{"compound": "Ge2Sc2Te5", "space_group": "P-3m1", "system": "+1.5% uniaxial strain parallel to [0001]", "method": "rev-vdW-DF2", "volume [Å3/atom]": 28.8}
{"compound": "TiVCN", "space_group": "P4/mmm", "method": "LAK", "volume [Å3/atom]": 9.5}
{"compound": "Hg3Zn2Se2Te3", "space_group": "R3m", "system": "+1.2% uniaxial strain parallel to [11-20]", "method": "Stillinger-Weber (force field)", "volume [Å3/atom]": 29.2}
{"compound": "ZrTiSi4", "space_group": "Amm2", "system": "under biaxial strain of -1.2% in the (100) plane", "method": "DFT-LDA", "volume [Å3/atom]": 14.7}
{"compound": "HgZnTe2", "space_group": "P3m1", "system": "+0.5% uniaxial strain parallel to [0001]", "method": "DFT (PBE)", "volume [Å3/atom]": 33.5}
{"compound": "ZrMoN2", "space_group": "R-3m", "system": "at 10 GPa", "method": "DFT (r2SCAN)", "volume [Å3/atom]": 10.7}
{"compound": "Sn2NF4Br", "space_group": "Pmmm", "method": "PET-MAD-S 1.6 (machine-learned potential)", "volume [Å3/atom]": 21.1}
{"compound": "LaMn4Al8", "space_group": "I4/mmm", "system": "under biaxial strain of -0.75% in the (001) plane", "method": "MACE-MPA-0 (machine-learned potential)", "volume [Å3/atom]": 15.5}
{"compound": "NiCu4", "space_group": "R-3m", "method": "EAM (force field)", "volume [Å3/atom]": 11.6}
{"compound": "Sn3Ge5", "space_group": "Pm", "method": "MS2", "volume [Å3/atom]": 27.4}
{"compound": "delta2-MoN", "system": "under biaxial strain of -0.75% in the (11-20) plane", "method": "DFT (PBE)", "volume [Å3/atom]": 10.0, "measured": "unstrained MoN (P63mc): volume 10.01 Å³/atom (diffraction)"}
{"compound": "PbBi", "space_group": "C2/m", "system": "under biaxial strain of -0.8% in the (001) plane", "method": "DFT (PBE)", "volume [Å3/atom]": 35.0}
{"compound": "SiO2", "space_group": "P6322", "system": "under biaxial strain of +0.75% in the (11-20) plane", "method": "non-SCC DFTB (tight binding)", "volume [Å3/atom]": 14.9, "measured": "unstrained SiO2 (P3121): volume 12.62 Å³/atom (diffraction)"}
{"compound": "GeSiO4", "space_group": "Cmmm", "system": "under biaxial strain of +2% in the (001) plane", "method": "DFT (PBEsol)", "volume [Å3/atom]": 8.9}
{"compound": "cubic YH3", "system": "under biaxial strain of +2.4% in the (001) plane", "method": "AM05", "volume [Å3/atom]": 8.4, "measured": "unstrained YH3 (P-3c1): volume 9.57 Å³/atom (diffraction)"}
{"compound": "Ga2AlBN4", "space_group": "R3m", "method": "DFT-LDA", "volume [Å3/atom]": 9.6}
{"compound": "rock-salt PbTe", "space_group": "Fm-3m", "method": "DFT (PBE)", "volume [Å3/atom]": 35.6, "measured": "volume 33.73 Å³/atom (diffraction)"}
{"compound": "SiTa", "space_group": "I-4m2", "method": "SevenNet-l3i5 (machine-learned potential)", "volume [Å3/atom]": 16.9}
{"compound": "Ta2N2PCl", "space_group": "Pc", "system": "under biaxial strain of +1% in the (010) plane", "method": "DFT (PBE)", "volume [Å3/atom]": 14.7}
{"compound": "Zr2NbWC4", "space_group": "C2/m", "method": "DFT (r2SCAN)", "volume [Å3/atom]": 11.8}
{"compound": "Pt2Rh", "space_group": "P-3m1", "method": "SevenNet-l3i5 (machine-learned potential)", "volume [Å3/atom]": 15.4}
{"compound": "NaLiClBr", "space_group": "R3m", "system": "at 0.5 GPa", "method": "LAK", "volume [Å3/atom]": 20.9}
{"compound": "Hf2ZrMoN4", "space_group": "P3m1", "system": "under biaxial strain of +2% in the (0001) plane", "method": "PET-OMat-S (machine-learned potential)", "volume [Å3/atom]": 12.1}
{"compound": "HfZrTi2O8", "space_group": "Pmm2", "method": "DFT (r2SCAN)", "volume [Å3/atom]": 10.5}